DFT results

hexagonal SnCu$_{3}$ (P6$_{3}$/mmc), (0001) face, film thickness 4.3 Å by DFT-r2SCAN => N(E) within ~0.2 eV of E$_{F}$ 0.501 states/eV per atom
monoclinic BiSbS$_{3}$ (Cm), isolated sheet, 2L by DFT (LDA) => calculated bandgap energy 0.66 eV
Ge2STe (Cm), (010) surface, 8.0 Å film by TPSS (remark: doubtful: it includes the strain energy of another functional's geometry) => surface formation energy 0.17 J m-2
TiO (P-6m2), (11-20) surface, 8.4 Å film by DFT-PBEsol => mean nearest-neighbour (NN) spacing 2.065 Å, extent of the slab's atomic coordinates along the surface normal 6.784 Å, minimum atomic pair distance r$_{min}$ 1.981 Å
NiAs-type RhBi (P63/mmc) by SevenNet-l3i5 (machine-learned potential) => cell volume per atom 21.7 A^3/atom [measured: volume 20.55 Å³/atom (diffraction)]
graphite (C) (P6$_{3}$/mmc), isolated sheet, number of layers: 1 by MS2 (remark: doubtful) => vacuum work function 4.04 eV [measured: C (graphene monolayer, P63/mmc): work function 4.41 eV (monolayer, UPS)]
powellite (MoCaO$_{4}$), (001) face, film thickness 11.3 Å by DFT-PBE (remark: doubtful: it includes the strain energy of another functional's geometry) => surface formation energy 0.42 J m-2
alpha-cristobalite SiO$_{2}$ by DFT-r2SCAN => ΔH$_{f}$ -3.01 eV/atom [measured: formation enthalpy -909.5 kJ/mol (α-cristobalite, 298 K)]
rhombohedral ReNa$_{2}$I$_{6}$ (R$\bar{3}$) by SCAN => maximum site-projected spin moment 2.315 μB
InAs (Pa-3), (001) surface, 3.7 Å film by DFT-PBE => ionization energy 5.31 eV [measured: InAs (F-43m): ionisation energy 5.3 eV (photoemission threshold)]
Ba2OS (R-3m), (11-20) surface, 8.3 Å film by PBE+D3(BJ) => calculated bandgap energy 2.57 eV
monoclinic MoW$_{3}$S$_{4}$Se$_{4}$ (Pm) by PBE+D3(BJ) => lattice constant a 5.563 Å, lattice parameter b 3.216 Å, unit-cell edge length c 12.49 Å
TiPb2S6 (P-3m1), Al substituting for Pb, 1 in 8 by PBE+D3(BJ) => lattice constant a 3.664 Å, unit-cell edge length c 16.45 Å, ⟨d$_{NN}$⟩ (dopant site, 6-fold coordination) 2.441 Å, lattice volume change on a per-atom basis -3.776 %
Ge2Si (Cmcm), (001) surface, 16.4 Å film, hydrogen-capped by PET-OMat-S (machine-learned potential) => surface energy referenced to the bulk and molecular H$_{2}$ 0.160 J m-2
monoclinic VZrS$_{4}$ (Pc) by DFT-HSE06 => magnetic moment 0.17 μB per atom
tetragonal SiSn (I$\bar{4}$m2), Ga dopant on a Sn site (next to 2 Si and 2 Sn), 16.7% Ga substitution by DFT-PBE => N(E) within ~0.4 eV of E$_{F}$ 0.179 states/eV per atom